Q: What does HSE06 give for the Li_In defect in chalcopyrite CuInSe₂ [I-42d, No. 122] (1 out of 10)?
A: The calculated widest gap near the Fermi level is 0.884 eV and the calculated gap between filled and empty levels is 0.000 eV.
When undoped CuInSe2 (chalcopyrite, I-42d) is measured, the band gap is 1.02 eV (300 K).

Task: estimate the r²SCAN result for the Ni_Si defect (site 1 of 2) in 4H-SiC (with 6.25% nickel).
Answer: calculated widest gap near the Fermi level 1.012 eV and calculated gap between filled and empty levels 0.000 eV
As measured, undoped SiC (4H, P63mc) has a band gap of 3.3 eV.

Q: What does LDA give for the Vac_Ga⁰ defect (next to 1 As and 3 P) in orthorhombic Ga₄P₃As [P222₁, No. 17] (32-atom supercell)?
A: The calculated widest gap near the Fermi level is 0.952 eV and the calculated gap between filled and empty levels is 0.000 eV.
In experiments on GaP0.75As0.25 (alloy, F-43m), the band gap is 2.12 eV (300 K, indirect, single-crystal epitaxial film, optical measurement).

Task: estimate the HSE06 result for a neutral Rb-on-K antisite in RbK2Bi [Fm-3m] (32-atom cell).
Answer: calculated widest gap near the Fermi level 0.767 eV and calculated gap between filled and empty levels 0.767 eV

Task: estimate the WC result for the Y_Ca defect in monoclinic CaC₂N₂S₂ [C2/c, No. 15] (with 25% yttrium).
Answer: calculated widest gap near the Fermi level 2.820 eV and calculated gap between filled and empty levels 0.000 eV

Task: estimate the HISS result for rhombohedral In₂Al₃N₅ [R3m, No. 160].
Answer: calculated widest gap near the Fermi level 2.854 eV and calculated gap between filled and empty levels 2.854 eV

Q: What does MVS give for SnTaNbO6 [Cm]?
A: The calculated widest gap near the Fermi level is 2.342 eV and the calculated gap between filled and empty levels is 2.342 eV.

Task: estimate the HSE06 result for the Sn_Mn⁰ defect in tusionite (MnB₂SnO₆) (40-atom supercell).
Answer: calculated widest gap near the Fermi level 3.270 eV, calculated gap between filled and empty levels 3.270 eV, net spin moment of the cell 15 μB and largest spin moment on one atom 4.488 μB

Q: What does HSE06 give for monoclinic NaHClBr [Cm, No. 8]?
A: The calculated widest gap near the Fermi level is 5.936 eV and the calculated gap between filled and empty levels is 5.936 eV.

Q: What does PBEsol give for the N_O defect in monoclinic Rb₂In₂As₂O [C2/m, No. 12] (1 out of 4) (remark: doubtful)?
A: The calculated widest gap near the Fermi level is 0.595 eV.

Task: estimate the HSE06 result for Ni substituting for Al (site 2 of 2) in CaAl4O7 [C2/c] (1 in 16).
Answer: calculated widest gap near the Fermi level 3.392 eV, calculated gap between filled and empty levels 3.392 eV, net spin moment of the cell 3 μB and largest spin moment on one atom 2.082 μB

Task: estimate the HSE06@PBE result for the Vac_Se⁰ defect in trigonal Sn₂S₃Se [P3m1, No. 156] (24-atom supercell).
Answer: calculated widest gap near the Fermi level 0.789 eV and calculated gap between filled and empty levels 0.789 eV

Task: estimate the DD-RSH-CAM result for the Ti_Ca defect in cubic Ca₄Al₆O₁₃ [I-43m, No. 217] (1 out of 8) (remark: doubtful).
Answer: calculated widest gap near the Fermi level 4.072 eV

Task: estimate the HSE06 result for the Ga_Ge defect in tetragonal Na₂CdGeSe₄ [I-4, No. 82] (1 out of 4).
Answer: calculated widest gap near the Fermi level 2.456 eV and calculated gap between filled and empty levels 0.000 eV

Q: What does optPBE-vdW give for In3Al5N8 [Cm]?
A: The calculated widest gap near the Fermi level is 1.734 eV and the calculated gap between filled and empty levels is 1.734 eV.

Task: estimate the r2SCAN+D3(BJ)-ATM result for BaBe2ZnB2O6F2 [P-3].
Answer: calculated widest gap near the Fermi level 6.028 eV and calculated gap between filled and empty levels 6.028 eV

Task: estimate the HSE06 result for In2Al3PAs4 [R3m].
Answer: calculated widest gap near the Fermi level 1.412 eV and calculated gap between filled and empty levels 1.412 eV

Q: What does DD-r2SCANH give for the Vac_O⁰ defect (site 1 of 6) in monoclinic SrPbTi₂O₆ [C2/m, No. 12] (40-atom supercell)?
A: The calculated widest gap near the Fermi level is 2.435 eV and the calculated gap between filled and empty levels is 1.992 eV.
As measured, Pb0.5Sr0.5TiO3 (alloy) has an optical gap of 3.55 eV (film).

Q: What does DD-r2SCANH give for Ce substituting for Zr in ZrGeO4 [I41/a] (1 in 4)?
A: The calculated widest gap near the Fermi level is 4.492 eV and the calculated gap between filled and empty levels is 4.492 eV.

Q: What does HSE06 give for the Fe_Al defect in chalcopyrite AgAlS₂ (with 10% iron)?
A: The calculated widest gap near the Fermi level is 2.155 eV, the calculated gap between filled and empty levels is 2.155 eV, the net spin moment of the cell is 5 μB and the largest spin moment on one atom is 3.900 μB.
Measurements on undoped AgAlS2 (chalcopyrite, I-42d) find a band gap of 3.13 eV.

Task: estimate the HSE06 result for the Sr_Ti defect in rhombohedral BaTiO₃ [R3m, No. 160] (1 out of 7).
Answer: calculated widest gap near the Fermi level 3.765 eV, calculated gap between filled and empty levels 0.000 eV, net spin moment of the cell 2 μB and largest spin moment on one atom 0.192 μB
Experiment gives BaTiO3 (P4mm) a band gap of 3.3 eV (n-type).

Task: estimate the r2SCAN+rVV10 result for AgC6F5 [Cmcm].
Answer: calculated widest gap near the Fermi level 3.143 eV and calculated gap between filled and empty levels 3.143 eV

Task: estimate the PBEsol result for a neutral O interstitial in Mg4TiSiO8 [C2/m] (28-atom cell).
Answer: calculated widest gap near the Fermi level 3.052 eV and calculated gap between filled and empty levels 3.052 eV

Task: estimate the HSE06 result for the Bi_Sr defect in perovskite SrSnO₃ [Pnma, No. 62] (1 out of 8).
Answer: calculated widest gap near the Fermi level 3.092 eV and calculated gap between filled and empty levels 0.000 eV
Measurements on undoped SrSnO3 (orthorhombic, Pnma) find an optical gap of 3.88 eV (powder, UV-Vis reflectance).

Q: What does RS-DDH give for rhombohedral NiHgF₆ [R-3, No. 148]?
A: The calculated widest gap near the Fermi level is 3.326 eV and the calculated gap between filled and empty levels is 3.326 eV.

Q: What does HSE06 give for the Sn_Ta defect (3-fold site) in hexagonal perovskite Ba₅Ta₄O₁₅ (1 out of 4)?
A: The calculated widest gap near the Fermi level is 2.833 eV, the calculated gap between filled and empty levels is 0.000 eV, the net spin moment of the cell is 1 μB and the largest spin moment on one atom is 0.315 μB.
In the lab, undoped Ba5Ta4O15 (P-3m1) shows a band gap of 3.98 eV (powder, UV-vis diffuse reflectance).

Q: What does PBEsol give for the S_P defect (site 2 of 4) in triclinic In₆GaP₇ [P1, No. 1] (1 out of 14)?
A: The calculated widest gap near the Fermi level is 0.467 eV and the calculated gap between filled and empty levels is 0.000 eV.

Q: What does DD-PBE0 give for S substituting for O (site 4 of 10) in BaTa6O16 [Amm2] (1 in 32)?
A: The calculated widest gap near the Fermi level is 3.315 eV and the calculated gap between filled and empty levels is 3.315 eV.

Q: What does HISS give for the Vac_Lu⁰ defect in monoclinic LuBiO₄ [C2/c, No. 15] (24-atom supercell)?
A: The calculated widest gap near the Fermi level is 1.990 eV, the calculated gap between filled and empty levels is 1.990 eV, the net spin moment of the cell is 3 μB and the largest spin moment on one atom is 0.884 μB.

Task: estimate the DSH result for monoclinic C₂BiO₃ [C2/m, No. 12].
Answer: calculated widest gap near the Fermi level 4.461 eV and calculated gap between filled and empty levels 4.461 eV

Task: estimate the HSE06 result for the Mn_Al defect in ScAlO₃ perovskite (1 out of 8).
Answer: calculated widest gap near the Fermi level 3.222 eV, calculated gap between filled and empty levels 3.222 eV, net spin moment of the cell 4 μB and largest spin moment on one atom 3.428 μB

Task: estimate the B1WC result for the As_Al⁰ defect (next to 4 As) in orthorhombic InAlPAs [Pmm2, No. 25] (32-atom supercell).
Answer: calculated widest gap near the Fermi level 0.728 eV and calculated gap between filled and empty levels 0.728 eV